Simulation summary

Formula; Symmetry; Case; Theory; Result; expt.
TiNbMo2N4; Cm; P = 1.5 GPa; DFT-PBE; N(E) within ~0.2 eV of EF 0.468 states/eV per atom; -
ordered HgSe0.5S0.5; P-4m2; under biaxial strain of -2.4% in the (100) plane; Stillinger-Weber (force field); min. optical phonon freq. at Γ (imag. as negative) 67.69 cm⁻¹; -
TiTaCo6; P4/mmm; -; SevenNet-0 (machine-learned potential); "modulus of rigidity (Hill average) 59.64 GPa; isotropic Young's modulus in the Voigt–Reuss–Hill (VRH) scheme 162.6 GPa; C11 240.5 GPa; C12 176.3 GPa; C13 177.8 GPa; C33 234.0 GPa"; -
CsFe2SiAs; I4mm; -; DFT-PBEsol; net spin moment 0.47 μB/atom; -
Al3PAs2; P3m1; under biaxial strain of +1% in the (0001) plane; SevenNet-l3i5 (machine-learned potential); "E_strained − E_unstrained 2.116 meV atom⁻¹; avg. in-plane stress (+ = tension) 1.485 GPa"; -
ordered In0.5Al0.5N; R-3m; -; WC; average volume per atom 10.5 Å^3/atom; -
TiGeSi; C2/c; -; DFT-PBE; "minimum first-shell distance around Si 2.579 Å; distance from Si to its farthest first-shell neighbor 2.867 Å"; -
C15 CaNi2; Fd-3m; at 1.5 GPa; DFT-PBE; "lattice parameter a 7.166 Å; theoretical density 5.684 g/cm^3; average nearest-neighbor distance ⟨dNN⟩ 2.679 Å; mean bond length between the Ni site and its 6 nearest neighbours 2.534 Å"; CaNi2 (cubic Laves phase, Fd-3m) at ambient pressure: a = 7.252 Å (powder XRD)
HgZn2SeTe2; P3m1; -3.6% equibiaxial strain in (0001), other strain components zero; PBE+D3; "E_strained − E_unstrained 27.16 meV atom⁻¹; avg. in-plane stress (+ = tension) -4.556 GPa"; -
WVS3Se; P3m1; with the lattice vectors of WMoS3Se; DFT-HSE06; max. atomic spin moment ms 1.103 μ_B; -
MgZnSi2O6; R3; uniaxial [11-20] strain of -3.6%; DFT-PBEsol; "E_strained − E_unstrained 13.09 meV atom⁻¹; uniaxial normal stress (compression negative) -12.90 GPa"; -
PbO; -; sheet; DFT (LDA); VBM depth below vacuum 5.01 eV; -